Calculated properties

We ran DFT-PBE on orthorhombic GaAlNP [No. 25] (ε_biax = +0.5% in the (010) plane) and found that its cell parameter a is 3.529 Å, its b-axis lattice constant is 3.559 Å, its c-axis lattice parameter is 4.975 Å, its D_calc is 3.765 g/cc, its average nearest-neighbor distance is 2.091 Å and its shortest bond length from N to its first coordination sphere is 1.987 Å.

We ran DFT-PBEsol on cubic PdNiSi [No. 216] (remark: without LO-TO splitting) and found that its highest phonon wavenumber at q = 0 (without LO–TO splitting) is 297 cm-1.

When Hf3VWC5 [R3m] (on the lattice of Ti3VWC5) is calculated with DFT (r2SCAN), the N(E) within ~0.2 eV of EF is 0.269 states/eV per atom.

When MoN [P63/mmc] (at 4 GPa) is calculated with DFT-PBE, the volumetric strain is -1.113 %.

We ran hybrid DFT (HSE06) on monoclinic PbZrTa2Se8 [No. 8] and found that its computed direct gap Eg,dir is 1.074 eV.

When trigonal W3NbSe5Te3 [No. 156] is calculated with rev-vdW-DF2, the D_calc is 8.676 g/cc, the average nearest-neighbor distance is 2.627 Å, the cell parameter a is 3.417 Å, the c-axis lattice parameter is 26.91 Å and the average of the 6 shortest interatomic distances from the Nb site is 2.685 Å.

We ran DFT-PBE on Ba2SrHf3O9 [Cmmm] and found that its volume per atom is 15 Å3/atom.

When trigonal ScInAlN3 [No. 156] is calculated with optB88-vdW, the volume per atom is 11 Å3/atom.

Experimentally, unstrained HfO2 (P21/c) has a volume of 11.53 Å³/atom (diffraction). When m-hafnium dioxide (ε_biax = +2.4% in the (001) plane) is calculated with DFT-PBEsol, the volume per atom is 12 Å3/atom.

We ran PET-MAD-S 1.6+D3(BJ) (machine-learned potential) on tetragonal InAl2P3 [No. 119] and found that its formation energy per atom is -0.6 eV atom⁻¹.

Experimentally, unstrained Cs2LiScCl6 (12L, R-3m) has a = 7.3, c = 36.01 Å (powder X-ray diffraction). We ran DFT-PBEsol on rhombohedral Cs2LiScCl6 [No. 166] (ε_biax = +1.2% in the (10-10) plane) and found that its cell parameter a is 7.189 Å, its c-axis lattice parameter is 35.99 Å, its D_calc is 3.249 g/cc, its average nearest-neighbor distance is 2.704 Å, its shortest bond length from Sc to its first coordination sphere is 2.470 Å and its first-shell Sc bond distance (max.) is 2.482 Å.

As measured, ZrO2 (tetragonal, P42/nmc) at ambient pressure has a highest zone-centre phonon of 648 cm⁻¹ (powder, Raman spectroscopy). We ran DFT-PBE on t-zirconium oxide (pressurized to 4 GPa) (remark: without LO-TO splitting) and found that its highest phonon wavenumber at q = 0 (without LO–TO splitting) is 637 cm-1.

When tetragonal MnFePt6 [No. 123] is calculated with DFT-PBEsol, the volume per atom is 14 Å3/atom.

When MnP-type PdSi [Pnma] is calculated with DFT-PBE, the N(E) within ~0.2 eV of EF is 0.239 states/eV per atom.

As measured, unstrained CsBr (Pm-3m) has a static permittivity of 6.51 (298 K, at 2 MHz). We ran PBE+D3(BJ) on CsBr [Fm-3m] (on the lattice of CsCl) and found that its εs is 5.

We ran SevenNet-l3i5 (machine-learned potential) on trigonal Hf2TiC3 [No. 164] (remark: without LO-TO splitting) and found that its highest phonon wavenumber at q = 0 (without LO–TO splitting) is 638 cm-1.

When monoclinic Ge2SiN4 [No. 11] ([100] axis strained uniaxially by +1%) is calculated with DFT-PBEsol, the first-shell Si bond distance (max.) is 1.771 Å and the avg. transverse strain εT is -0.298 %.

When rhombohedral HfSiC2 [No. 160] is calculated with DFT-PBEsol, the formation energy per atom is 0.0 eV atom⁻¹.

When trigonal LuGaO3 [No. 156] (-3.6% biaxial strain parallel to (0001), zero out-of-plane strain) is calculated with MACE-MPA-0+D3(BJ) (machine-learned potential), the E_strain is 44.38 meV atom⁻¹ and the mean biaxial stress (tension positive) is -17.79 GPa.

We ran DFT-PBEsol on ScInN2 [C2/m] (+3.38% shear strain between [100] and [010]) and found that its average nearest-neighbor distance is 2.228 Å, its shortest bond length from Sc to its first coordination sphere is 2.199 Å and its first-shell Sc bond distance (max.) is 2.332 Å.

We ran DFT-PBE on hexagonal dialuminum tritelluride [No. 169] and found that its volume per atom is 33 Å3/atom.

When ScInCS [P3m1] is calculated with PBE+D3(BJ), the C33 is 90.22 GPa, the C44 is 11.14 GPa, the Voigt-Reuss-Hill Poisson ratio ν_VRH is 0.347, the polycrystalline P-wave velocity is 4.671 km/s, the S-wave velocity of the polycrystalline material is 2.259 km/s and the Debye temperature ΘD from the average sound velocity is 276.4 K.

When rhombohedral SrFe2ZrO6 [No. 155] is calculated with DFT-PBEsol, the net spin moment is 0.0 μ_B/atom.

When Ga2AlPAs2 [I-4m2] (-3.6% biaxial strain in the (100) plane, other dimensions held) is calculated with DFT-PBEsol (remark: without LO-TO splitting), the highest phonon wavenumber at q = 0 (without LO–TO splitting) is 415 cm-1.